* VCo3 in P63/mmc, no. 194: PET-OMATPES (a learned potential that was trained on r2SCAN), at its own relaxed structure and not DFT's volume 10.5 Å3/atom; vs observed: VCo3 (P6/mmm): volume = 11.21 Å³/atom (diffraction)
* Na2B8O13 (disodium octaborate) in P21/c, no. 14: HSE06 hybrid DFT a-axis lattice constant 8.529 angstrom, cell parameter along the b axis 17.913 angstrom, β 94.72 deg
* layered LiVO2: DFT (PBEsol) spin magnetic moment of V 1.01 μ_B
* γ-Ni31Si12: vdW-DF-cx spin magnetic moment of Ni 0.00 μ_B
* Rh2S3 (rhodium(III) sulfide) in Pbcn, no. 60: vdW-DF-cx a-axis lattice constant 8.455 angstrom, cell parameter along the b axis 5.985 angstrom, cell parameter along the c axis 6.122 angstrom; vs observed: a = 8.462, b = 5.985, c = 6.138 Å (diffraction, on the paper's own axes)
* Cs2Cd3Te4 in Ibam, no. 72, at the r2SCAN+rVV10 geometry: r2SCAN0 computed smallest valence-to-conduction band separation at the same k-point 3.44 eV; vs observed: band gap = 2.45 eV (single crystal, direct, undoped)
* skutterudite EuOs4Sb12: r2SCAN+rVV10 net spin moment 0.34 μB/atom; vs observed: saturation moment per atom = 0.353 μB (filled skutterudite, single crystal, printed per Eu)
* rhombohedral antimony triiodide in R-3, no. 148: RPBE (remark: it relaxed far from the starting structure) ΔH_f -0.38 eV/atom; vs observed: formation enthalpy = -100 kJ/mol (BiI3 type)
* MgCu2-type CaAl2: B3LYP volume 21.9 Å3/atom; vs observed: volume = 21.49 Å³/atom (diffraction)
* rhombohedral potassium iodate in R3m, no. 160: r2SCAN+D4 static relative permittivity 9.4; vs observed: KIO3 (P1): static permittivity = 16.9 (at 2 MHz)
* hexagonal lithium iodate: HSE06 hybrid DFT (remark: of the electrons alone, at long wavelengths) refractive index n 1.78, birefringence 0.129; vs observed: refractive index = 1.86 (single crystal), size of the birefringence = 0.1406 (α, single crystal, at 1060 nm)
* Zn3In2S6 in P3m1, no. 156: HSE06 hybrid DFT computed smallest valence-to-conduction band separation at the same k-point 0.76 eV; vs observed: band gap = 2.8 eV (optical absorption)
* Ru2TiSi in Fm-3m: DFT (PBEsol) a-axis lattice constant 5.937 angstrom; vs observed: a = 5.96 Å (L2_1, powder, XRD Rietveld refinement)
* La3Ni in Pnma, no. 62: rVV10 ΔH_f -0.19 eV/atom; vs observed: formation enthalpy = -52.1 kJ/mol
* cubic cesium lead chloride in Pm-3m, no. 221: r2SCAN-L volume 36.4 Å3/atom; vs observed: volume = 35.22 Å³/atom (diffraction)
* α-magnesium: MS2 elastic stiffness c33 62.5 GPa, elastic stiffness c44 22.8 GPa, elastic stiffness c66 24.7 GPa; vs observed: C33 = 61.5 GPa (hexagonal, single crystal, 298 K), C44 = 16.7 GPa (hcp, single crystal, 298 K), C66 = 16.9 GPa (hexagonal, single crystal, 298 K)
* CaTa2O6 (calcium metatantalate) in Pnma, no. 62: r2SCAN0 (remark: of the electrons alone, at long wavelengths) refractive index n 2.02, birefringence 0.139
* CaSnO3 (calcium stannate) in Pnma, no. 62: r2SCAN0 computed E_g 5.63 eV; vs observed: optical gap = 4.44 eV (perovskite)
* La3Si2 in P4/mbm, no. 127: rev-vdW-DF2 a-axis lattice constant 7.883 angstrom, cell parameter along the c axis 4.406 angstrom; vs observed: a = 7.87, c = 4.5 Å
* zinc-blende aluminum phosphide in F-43m, no. 216: PBE+D3 sound velocity, longitudinal 7.98 km s⁻¹, speed of sound (shear) 4.45 km s⁻¹, Debye temperature θ_D 537 K; vs observed: Debye temperature = 687 K (300 K)
* KBH4 (potassium borohydride) in P42/nmc, no. 137: rVV10 computed E_g 5.85 eV
* Ba3Gd2P4S16 in Pbcn, no. 60: DFT-LDA volume 23.2 Å3/atom; vs observed: volume = 24.87 Å³/atom (293 K, diffraction)
* γ-copper(I) bromide: HSE06+D3 static relative permittivity 5.9; vs observed: static permittivity = 8 (zincblende, at 3 MHz)
* chalcopyrite copper iron sulfide: rev-vdW-DF2 ΔH_f -0.41 eV/atom; vs observed: formation enthalpy = -186 kJ/mol (chalcopyrite, 298 K)
* full-Heusler Co2FeGe: revPBE+D3 a-axis lattice constant 5.660 angstrom; vs observed: a = 5.743 Å
* lawsonite (CaAl2Si2O7(OH)2·H2O) in Cmcm, no. 63: PBE0 ΔH_f -2.47 eV/atom; vs observed: formation enthalpy = -1162.6 kcal/mol for CaAl2Si2O8(H2O)2 (lawsonite)
* KEuSiS4 in P21, no. 4: r2SCANh computed smallest valence-to-conduction band separation at the same k-point 0.70 eV; vs observed: band gap = 1.72 eV
* ordered chalcopyrite zinc tin phosphide, using the r²SCAN-relaxed structure: r2SCAN with independent particles and r2SCAN's gap (remark: at long wavelengths) refractive index n 3.29, birefringence 0.0239
* perovskite gadolinium scandate: DFT (PBE) computed E_g 3.22 eV
* orthorhombic perovskite strontium zirconate in Pnma, no. 62: PBE+D3 computed E_g 3.78 eV
* δ-yttrium sulfide: B3LYP a-axis lattice constant 10.278 angstrom, cell parameter along the b axis 4.084 angstrom, cell parameter along the c axis 17.885 angstrom, β 98.60 deg
* UN (uranium nitride) in Fm-3m, no. 225: revPBE+D3 volume 13.9 Å3/atom; vs observed: volume = 14.56 Å³/atom (diffraction)